With GGA-PBEsol, we obtain for the (0001) surface of alpha-quartz silicon(IV) oxide (7.3 Å film) an E_vac − E_CBM of 4.92 eV. In the lab, SiO2 (phase not stated) shows an electron affinity of 0.9 eV.
With GGA-PBEsol, we obtain for RbKCu2O4 [Amm2] an a of 5.414 Å, a lattice parameter b of 4.658 Å, a c lattice constant of 11.59 Å, a density of 3.586 g/cm³, a mean nearest-neighbour (NN) spacing of 2.041 Å and a minimum atomic pair distance r_min of 1.818 Å.
Calculations on the (11-20) surface of MgZnSe2 [P3m1, #156] (4.1 Å film) with PBE0@PBE yield a calculated energy band gap of 4.61 eV.
Calculations on Te6O11Br2 [Cmcm, #63] with PBE+D3(BJ) yield a heat of formation of -0.99 eV per atom.
Calculations on the (110) surface of B2 TiRu [Pm-3m] (12.9 Å film) with r²SCAN yield a work function of 4.52 eV.
With DFT-LDA, we obtain for the point defect Mg_In in In (indium metal) [I4/mmm, #139] (1 in 27) (remark: doubtful: it includes the strain energy of another functional's geometry) a substitutional energy of -0.18 eV.
Calculations on LuCuAuIn [F-43m, #216] with GGA-PBE yield a heat of formation of -0.48 eV per atom.
With HSE06@PBE, we obtain for a sheet of BiSbSe2Te [R3m, #160] (2 layers) a calculated energy band gap of 0.94 eV. Measurements on bulk BiSbSe2Te (alloy, R-3m) find a band gap of 0.16 eV (300 K, onset of infrared transmittance).
Calculations on ZrGeO4 (zirconium orthogermanate) [I-4m2, #119] with HSEsol yield a calculated minimum direct band gap of 4.817 eV.
With GGA-PBE, we obtain for the (110) surface of WNi [P4/mmm, #123] (11.3 Å film) a work function of 4.38 eV.
With PET-OMAD-S+D3(BJ) (machine-learned potential), we obtain for CdHg2S3 [P3m1, #156] a volume per atom of 24.4 Å^3/atom.
With PET-OMat-S (machine-learned potential), we obtain for the (100) surface of HfIrSi2 [Pmn2_1, #31] (6.1 Å film) a surface energy σ of 1.36 J m-2.
With r²SCAN, we obtain for HfTi3Si4 [Pmmm] an electronic density of states near the Fermi level (within about 0.4 eV) of 0.504 states/eV per atom.
With PBE+D3(BJ), we obtain for TiSSe [P6_3mc, #186] an a of 3.416 Å, a c lattice constant of 11.68 Å, a density of 4.468 g/cm³, a mean nearest-neighbour (NN) spacing of 2.450 Å and an average interlayer spacing of 5.842 Å.
With HSE, we obtain for BiSeBr (bismuth selenide bromide) [Pnma, #62] a calculated energy band gap of 2.35 eV. In the lab, BiSeBr (Pnma) shows an optical gap of 1.54 eV (light polarised E perpendicular to c).
Calculations on the (110) surface of Sn2S3Se [Imm2] (15.7 Å film) with PW91 (remark: doubtful: it includes the strain energy of another functional's geometry) yield a surface energy σ of 0.30 J m-2.
Calculations on the (010) surface of Ti2TaMo3 [Cmmm, #65] (6.9 Å film) with PET-OMAD-S (machine-learned potential) yield a surface energy σ of 2.42 J m-2.
With GGA-PBE, we obtain for the (110) surface of Fe2CoNi [P4/mmm] (3.6 Å film) a mean nearest-neighbour (NN) spacing of 2.434 Å, a film thickness measured between the outermost atomic centers of 1.854 Å and a minimum atomic pair distance r_min of 2.382 Å.
With vdW-DF, we obtain for the neutral point defect Li_i in rhombohedral perovskite lanthanum orthochromite (30-atom cell, from the pure elements) (remark: doubtful: it includes the strain energy of another functional's geometry) a defect formation enthalpy ΔHf of 3.00 eV.
With r²SCAN, we obtain for N substituting for O in SrBi2O6 [P-31m] (1 in 18) a total magnetic moment per cell of 1 Bohr magnetons and a maximum site-projected spin moment of 0.676 Bohr magnetons.
With GGA-PBEsol, we obtain for a (110) film of GaN (gallium mononitride) (about 10 Å thick, with Sc for the outermost Ga) an ionization potential (IP) of 3.22 eV.
Calculations on a sheet of BiNbC2 [R3m, #160] (4 layers) with PBE+D3(BJ) yield a mean nearest-neighbour (NN) spacing of 2.121 Å, a z_max − z_min of the atomic positions of 25.07 Å and an average interlayer spacing of 7.131 Å.
Calculations on the point defect In_Si (site 1 of 2) in HfSnSi2O8 [I-4m2, #119] (12.5% In) with GGA-PBEsol (remark: doubtful: the moment doesn't fit the electron count, so bands are partly filled on this k-mesh) yield a total magnetic moment per cell of 0.867 Bohr magnetons and a maximum site-projected spin moment of 0.050 Bohr magnetons.
Calculations on the (010) surface of InAl3AsBi3 [Cm] (6.6 Å film) with r²SCAN+rVV10 (remark: doubtful: it includes the strain energy of another functional's geometry) yield a surface energy σ of 0.56 J m-2.